First-principles data

ZrTaIr2Si2 [Pmn21], neutral zirconium-on-silicon antisite (ZrSi) (next to 4 Ir, 2 Ta and 3 Zr), 24-atom cell, μ_i = μ_i(pure element) by GGA-PBE (remark: doubtful: it includes the strain energy of another functional's geometry) -> formation energy 4.40 eV
V2TaTiC4 [P2/c], chromium on the vanadium site (Cr(V)) (site 2 of 2), doped with 25% chromium by LDA -> electronic density of states near the Fermi level (within about 0.4 eV) 0.469 states/eV per atom, total spin moment m_s of the cell 0.001 Bohr magnetons, maximum local spin moment 0.001 Bohr magnetons
WC-type TaAs, carbon on the arsenic site (CAs), 5.56% C-doped, under +1.5% (0001) epitaxial strain by PW91 -> electronic density of states near the Fermi level (within about 0.4 eV) 0.259 states/eV per atom
ordered Ta0.2Nb0.8N [I4/m] by PET-MAD-S 1.6 (machine-learned potential) -> lowest q = 0 optical phonon frequency ν_opt (minus sign if imaginary) 92.08 cm^-1
(110) rocksalt CaO surface [Fm-3m], t_film = 3.4 Å by GGA-PBE -> γ_surf 1.15 J/m^2 [lab value: CaO (Fm-3m): mean surface energy 1.31 J/m² (heat of solution)]
Rh [Fm-3m], (111) surface, 8.8 Å film by GGA-PBEsol -> γ_surf 2.43 J/m^2
Cu3BiS3 [P212121], selenium on the sulfur site (SeS) (site 2 of 3), 1 of 12 replaced by revPBE+D3(BJ) (remark: doubtful: it includes the strain energy of another functional's geometry) -> substitutional energy 0.46 eV
Ta2CN [P3m1], neutral vacant carbon site (VC), 36 atoms per supercell by r²SCAN -> average outward breathing displacement of the defect's nearest neighbours -0.222 angstrom, maximum change in position of a host atom 0.544 angstrom
beta-Si3N4 [P63/m], (0001) surface, 7.3 Å film by HSE -> computed band gap E_g 3.22 eV [lab value: bulk Si3N4 (amorphous): band gap 5.0 eV (approximate value)]
(11-20) ordered PbS0.5Te0.5 surface [R-3m], t_film = 8.7 Å by r²SCAN -> electron affinity (EA) 3.49 eV
HfTi4N5 [R-3m], neutral H interstitial, 40-atom cell by r²SCAN -> electronic density of states near the Fermi level (within about 0.4 eV) 0.372 states/eV per atom
ordered AlP0.25As0.75 [Amm2] by LDA -> electron effective mass 0.36 mₑ
AlF3 [Pm-3m], neutral interstitial hydrogen (H(i)), 32 atoms per supercell by r²SCAN -> computed widest DOS gap near the Fermi level E_F 4.771 eV, computed energy gap between occupied and unoccupied states 4.771 eV [lab value: undoped AlF3 (R-3c): band gap 11.0 eV (approximate value)]
ordered Zr0.25Ti0.75O2 [C222], indium on the titanium site (InTi) (site 1 of 2), 1 of 9 replaced by GGA-PBE -> total spin moment m_s of the cell 1 Bohr magnetons, maximum local spin moment 0.561 Bohr magnetons
BiSbSTe2 [R3m] by PET-MAD-S 1.6+D3(BJ) (machine-learned potential) (remark: without LO-TO splitting) -> highest-frequency Γ mode without LO–TO splitting 223 cm^-1
anatase-type SnO2 [I41/amd], (100) surface, 4.0 Å film by HSE06@PBE -> computed band gap E_g 3.57 eV [lab value: bulk SnO2 (P42/mnm): band gap 3.62 eV (300 K)]
CdCl2-type CoCl2 by LDA (VWN)+U -> magnetization M 1.00 μ_B/atom
GeAsSe [Pnna], sheet, 1 layer by HSE06@PBE -> electron affinity (EA) 3.45 eV
(11-20) Al2O3 surface [R-3], t_film = 9.6 Å by RPBE -> ionization potential (IP) 7.17 eV
ordered In0.5Ga0.5N [R3m], carbon on the nitrogen site (CN) (next to 1 Ga and 3 In), 1 of 14 replaced by GGA-PBE -> substitutional energy 3.13 eV
ordered Ba0.5Sr0.5TiO3 [R3m], neutral vacant oxygen site (VO) (6-fold site), 30 atoms per supercell by RPBE (remark: doubtful: the moment doesn't fit the electron count, so bands are partly filled on this k-mesh) -> computed widest DOS gap near the Fermi level E_F 1.686 eV, computed energy gap between occupied and unoccupied states 0.000 eV [lab value: Ba0.5Sr0.5TiO3 (alloy, Pm-3m): optical gap 3.05 eV (film, spin-coated at 5500 rpm on Si, annealed at 850 C, Tauc plot from reflectance)]
SiO2 [C2221] by PET-MAD-S 1.6 (machine-learned potential) -> cell volume per atom 14.8 Å³ per atom [lab value: volume 15.08 Å³/atom (diffraction)]
(010) Ge2N2O surface [Cmc21], t_film = 8.8 Å by GGA-PBE -> computed minimum direct energy gap 1.649 eV
PdAu2In3 [Cmmm], silver on the palladium site (AgPd), 1 of 6 replaced by GGA-PBEsol -> length of lattice vector a 9.455 angstrom, cell parameter along the b axis 14.47 angstrom, c-axis length 3.727 angstrom, ⟨d⟩ from the doped site to its 9 NNs 2.938 angstrom, per-atom volume change ΔV/V_0 0.966 %